Task: estimate the PBEsol result for MgCu4Te2Se3 (P1).
Answer: D_calc 5.634 g/cc, average nearest-neighbor distance ⟨dNN⟩ 2.394 Å, length of lattice vector a 5.580 Å, lattice parameter b 6.845 Å, unit cell dimension c 7.008 Å and average Cu-site bond length (4 nearest neighbors) 2.412 Å

Q: What does r²SCAN give for V3WGa2C2 (P3m1)?
A: The D_calc is 8.552 g/cc, the average nearest-neighbor distance ⟨dNN⟩ is 2.194 Å, the length of lattice vector a is 2.952 Å, the unit cell dimension c is 12.87 Å and the average Ga-site bond length (12 nearest neighbors) is 2.827 Å.

Task: estimate the r²SCAN result for NiCoO2 (R-3m).
Answer: D_calc 6.598 g/cc, average nearest-neighbor distance ⟨dNN⟩ 1.829 Å, length of lattice vector a 2.790 Å, unit cell dimension c 16.75 Å and average Ni-site bond length (2 nearest neighbors) 1.810 Å

Q: What does r²SCAN give for CuHg2GaTe2S2 (P1)?
A: The D_calc is 6.757 g/cc, the average nearest-neighbor distance ⟨dNN⟩ is 2.444 Å, the length of lattice vector a is 5.988 Å, the lattice parameter b is 6.000 Å, the unit cell dimension c is 7.124 Å and the mean interatomic distance between tellurium and its 4 nearest neighbouring atoms is 2.719 Å.

Q: What does HSE06 give for Ca3PbS4 (P4/mmm)?
A: The D_calc is 3.920 g/cc, the average nearest-neighbor distance ⟨dNN⟩ is 2.852 Å, the length of lattice vector a is 4.087 Å, the unit cell dimension c is 11.56 Å and the average Pb-site bond length (6 nearest neighbors) is 2.913 Å.

Task: estimate the r²SCAN result for TiGeO4 (Pmma) (superlattice with 2/2 periodicity).
Answer: D_calc 4.645 g/cc, average nearest-neighbor distance ⟨dNN⟩ 1.897 Å, length of lattice vector a 3.743 Å, lattice parameter b 3.704 Å, unit cell dimension c 9.516 Å and mean interatomic distance between titanium and its 6 nearest neighbouring atoms 1.950 Å

Q: What does r²SCAN give for MgCu4Sn (F-43m) (+2% equibiaxial strain in (001))?
A: The D_calc is 7.547 g/cc, the average nearest-neighbor distance ⟨dNN⟩ is 2.604 Å, the shortest bond length from Mg to its first coordination sphere is 2.877 Å, the longest center-to-vertex distance in the Mg coordination polyhedron is 3.051 Å and the out-of-plane strain normal to (001) is -1.585 %.

Task: estimate the r²SCAN result for Sr2AgSi (Amm2).
Answer: D_calc 4.275 g/cc, average nearest-neighbor distance ⟨dNN⟩ 2.886 Å, length of lattice vector a 4.618 Å, lattice parameter b 4.820 Å, unit cell dimension c 10.86 Å and average Ag-site bond length (2 nearest neighbors) 2.567 Å

Task: estimate the r²SCAN result for Heusler TiPd2Sn.
Answer: D_calc 9.532 g/cc, average nearest-neighbor distance ⟨dNN⟩ 2.779 Å, length of lattice vector a 6.418 Å and average Ti-site bond length (8 nearest neighbors) 2.779 Å
Experiment gives TiPd2Sn (Fm-3m) a = 6.335 Å (cubic MnCu2Al-type full Heusler, 300 K, powder XRD).

Q: What does HSE06 give for RbCaSb (P4/nmm)?
A: The D_calc is 3.308 g/cc, the average nearest-neighbor distance ⟨dNN⟩ is 3.363 Å, the length of lattice vector a is 5.396 Å, the unit cell dimension c is 8.529 Å and the average Sb-site bond length (4 nearest neighbors) is 3.173 Å.

Task: estimate the r²SCAN result for La4AuGa (P4/mmm).
Answer: D_calc 7.692 g/cc, average nearest-neighbor distance ⟨dNN⟩ 3.236 Å, length of lattice vector a 3.899 Å, unit cell dimension c 11.68 Å and mean first-shell distance ⟨R⟩ for the La site 3.391 Å

Q: What does r²SCAN give for NaInZrF6 (P312)?
A: The D_calc is 3.431 g/cc, the average nearest-neighbor distance ⟨dNN⟩ is 2.134 Å, the length of lattice vector a is 5.869 Å and the average Zr-site bond length (6 nearest neighbors) is 2.019 Å.